{"formula": "CsPbI2Br", "sg": "Pnma", "xc": "r2SCAN+D3", "volume [Å³/atom]": 44.9, "experimental value": "CsPbI2Br (P21/m): volume 48.16 Å³/atom (295 K, diffraction)"}
{"formula": "Li2WO3(TeO3)", "sg": "P21/c", "case": "geometry optimized with r2SCAN", "xc": "LC-ωPBE", "computed band gap [eV]": 10.20}
{"formula": "Cu2MnIn", "sg": "Fm-3m", "xc": "optB86b-vdW", "a [angstrom]": 6.147, "experimental value": "a = 6.206 Å (L21, 298 K)"}
{"formula": "CsCl-type CsBr", "sg": "Pm-3m", "xc": "r2SCAN", "shear modulus (isotropic average) [GPa]": 9.34, "tensile modulus (isotropic) [GPa]": 23.3, "isotropic transverse contraction ratio": 0.249, "single-crystal elastic constant C11 [GPa]": 30.6, "single-crystal elastic constant C33 [GPa]": 30.6, "single-crystal elastic constant C44 [GPa]": 8.2, "experimental value": "shear modulus 8.6 GPa, Young's modulus 23 GPa (cubic, polycrystal, 293 K), Poisson's ratio 0.262 (polycrystal, 260 K, Hill average computed from single-crystal elastic constants), C11 30.63 GPa (CsCl type, single crystal, 298 K, adiabatic), C44 7.5 GPa (CsCl type, single crystal, 298 K)"}
{"formula": "cubic Laves phase LaAl2", "sg": "Fd-3m", "xc": "PBE", "volume [Å³/atom]": 22.6}
{"formula": "RbPb2Cl5", "sg": "P21/c", "xc": "r2SCAN", "cohesive energy [eV/atom]": 3.25}
{"formula": "Heusler Pd2ZrSn", "xc": "vdW-DF2", "volume [Å³/atom]": 19.8}
{"formula": "Cs2CrO4", "sg": "Pnma", "xc": "r2SCAN0", "formation enthalpy [eV/atom]": -1.91, "experimental value": "formation enthalpy -1429 kJ/mol (orthorhombic)"}
{"formula": "terbium iron garnet (Tb3Fe5O12)", "xc": "r2SCANh", "a [angstrom]": 12.367, "experimental value": "a = 12.436 Å (garnet, 298 K)"}
{"formula": "B2 TiNi", "xc": "vdW-DF3-opt2", "bulk modulus [GPa]": 172, "experimental value": "bulk modulus 140 GPa (B2)"}
{"formula": "PtAs2", "sg": "Pa-3", "xc": "AM05", "a [angstrom]": 5.972, "experimental value": "a = 5.94 Å (sperrylite, pyrite type, X-ray diffraction)"}
{"formula": "MgCr2O4", "sg": "Fd-3m", "xc": "BEEF-vdW, with its ensemble's spread", "formation enthalpy [eV/atom]": -2.29, "experimental value": "formation enthalpy -1778 kJ/mol, or -2.632 eV/atom (298 K, Kubaschewski's thermochemical tables)"}
{"formula": "monoclinic Ga2O3", "xc": "r2SCAN", "cohesive energy [eV/atom]": 4.93, "experimental value": "cohesive energy 4.9031 eV per atom (β, monoclinic, 0 K)"}
{"formula": "L10 FePt", "sg": "P4/mmm", "xc": "revPBE+D3", "longitudinal elastic wave velocity [km/s]": 4.94, "transverse sound velocity v_t [km/s]": 2.74, "Debye temperature θ_D [K]": 380, "experimental value": "FePt (L1_0, P4/mmm): Debye temperature 340 K (correlated Debye model)"}
{"formula": "V2CAs MAX phase", "xc": "vdW-DF3-opt2", "a [angstrom]": 3.095, "unit-cell parameter c [angstrom]": 11.316, "experimental value": "a = 3.11, c = 11.3 Å (MAX phase)"}
{"formula": "monoclinic Ba2TiO4", "xc": "HSE06+D3", "a [angstrom]": 6.069, "b-axis lattice constant [angstrom]": 7.587, "unit-cell parameter c [angstrom]": 11.711, "unit-cell angle β [deg]": 117.44}